Within PBEsol, LaIrCoSi2 in I-4m2 is found to have a density of states within about 0.4 eV of the Fermi energy of 0.570 states/eV per atom. CdS4SeZn4 in I-4m2 was studied in HSE06, where its formation energy per atom equals -0.90 eV/atom. Within HSE06, YGe2TaO8 in I-4 is found to have a calculated width of the largest electronic gap close to E_F of 5.061 eV and a calculated HOMO-LUMO energy gap ΔE_HL of 5.061 eV. The (11-20) surface of SrCuAs in P63/mmc (6.3 Å film) was studied in HSE06 (remark: doubtful: this k-mesh is coarse for a metal), where its CBM depth below vacuum equals 3.23 eV. Within HSE06, the (110) surface plane of FeGa4IrY2 in Amm2 (film 8.9 angstroms in thickness) (remark: not the ground state) is found to have a density of states within about 0.2 eV of the Fermi energy of 0.347 states/eV per atom, a near-E_F spin polarization of 5.77 % and a maximum local spin moment of 3.110 μ_B. In2O5V in Cmcm was studied in r²SCAN+D3(BJ)-ATM, where its average volume per atom equals 13.1 Å^3/atom. In experiments on In2O5V (Pnma), the volume is 11.62 Å³/atom (diffraction). The (110) surface of Mn2AlSi in P4/mmm (8.1 Å film) was studied in r²SCAN+rVV10, where its surface energy σ equals 1.29 J m-2. Mo2CrMn3 in R-3m was studied in MS1, where its density of states within about 0.4 eV of the Fermi energy equals 1.157 states/eV per atom.